Computed values

Ge2SSe2Sn2Te in Pmm2
functional: r2SCAN+SOC
cell volume per atom: 26.5 Å3/atom

AuCuSnZr in F-43m
functional: DFT-PBEsol
cell volume per atom: 18.1 Å3/atom

AgIn in Amm2
functional: DFT-PBEsol
cell volume per atom: 21.4 Å3/atom

CaCs2MgP2 in P-4m2
functional: DFT-PBEsol
cell volume per atom: 30.6 Å3/atom

Ca3CoO6 in C2/m
functional: DFT-PBEsol
cell volume per atom: 12.0 Å3/atom

AlBr6Cs2Na in Fm-3m
functional: DFT-r2SCAN
cell volume per atom: 32.4 Å3/atom

AsGa2O8Ta in Cmmm
functional: DFT-PBEsol
cell volume per atom: 10.3 Å3/atom

rutile-type O2Zr in P42/mnm, at 6 GPa
functional: SCAN
cell volume per atom: 12.5 Å3/atom
expt.: O2Zr (P21/c) at ambient pressure: volume = 11.70 Å³/atom (diffraction)

IrMgRuTa in F-43m
functional: DFT-r2SCAN
cell volume per atom: 15.2 Å3/atom

Pb3Se3SnTe in R3m, -2% biaxial strain in the (0001) plane
functional: PET-OMat-S (machine-learned potential)
cell volume per atom: 30.3 Å3/atom

AsTa in P-62m
functional: optB88-vdW
cell volume per atom: 20.4 Å3/atom

AlIn4P3Sb2 in Imm2, at 4 GPa
functional: DFT-PBEsol
cell volume per atom: 26.1 Å3/atom

AgCl2K in R-3m
functional: DFT-HSE06
cell volume per atom: 38.8 Å3/atom

As2Ga2In3P3 in Imm2, +2% biaxial strain in the (001) plane
functional: MACE-MPA-0+D3(BJ) (machine-learned potential)
cell volume per atom: 25.0 Å3/atom

Cd2CuTi6 in Fmmm, +2.25% uniaxial strain along [010]
functional: DFT-HSE06
cell volume per atom: 17.4 Å3/atom

Hf2N6Ti3Zr in C2/m
functional: r2SCAN+SOC
cell volume per atom: 10.7 Å3/atom

CaO6Sb2Sn in R3
functional: DFT-PBEsol
cell volume per atom: 15.7 Å3/atom

wurtzite-derived Mg2N3P
functional: rev-vdW-DF2
cell volume per atom: 10.9 Å3/atom
expt.: volume = 10.87 Å³/atom (diffraction)

Ir4NiSi2 in R-3m
functional: DFT-HSE06
cell volume per atom: 13.4 Å3/atom

As4Ge2MgZn in I-4
functional: r2SCAN-L
cell volume per atom: 23.8 Å3/atom

LiSnP in P3m1
functional: rev-vdW-DF2
cell volume per atom: 22.5 Å3/atom

3R-S2W in R3m, +4.5% biaxial strain in the (0001) plane
functional: r2SCAN+rVV10
cell volume per atom: 19.2 Å3/atom
expt.: unstrained S2W (R3m): volume = 17.74 Å³/atom (diffraction)

Cu4Pd in I4/m, +2.25% uniaxial strain along [001]
functional: DFT-r2SCAN
cell volume per atom: 12.3 Å3/atom
expt.: unstrained Cu4Pd (P42/m): volume = 12.44 Å³/atom (diffraction)

HgSSe2TeZn3 in Pmm2
functional: DFT-r2SCAN
cell volume per atom: 24.9 Å3/atom

AlGa4InP6 in P3m1
functional: DFT (LDA)
cell volume per atom: 20.8 Å3/atom

AgHf2LiPd2 in Amm2
functional: WC
cell volume per atom: 16.9 Å3/atom

As3Ba4PZn2 in Cm
functional: PET-MAD-S 1.6+D3(BJ) (machine-learned potential)
cell volume per atom: 29.3 Å3/atom

FeMnNb4Ta4 in Cmmm, +0.8% uniaxial strain along [010]
functional: DFT-HSE06
cell volume per atom: 16.4 Å3/atom

Cu2HgS4Si in I-42m
functional: DFT (LDA)
cell volume per atom: 18.2 Å3/atom

AsPRu4Si2Sr2 in Amm2
functional: mBEEF
cell volume per atom: 18.3 Å3/atom

AlBiO3 in C2/m
functional: DFT-PBEsol
cell volume per atom: 12.1 Å3/atom

TiMoP2 in P-3m1
functional: DFT-r2SCAN
cell volume per atom: 14.8 Å3/atom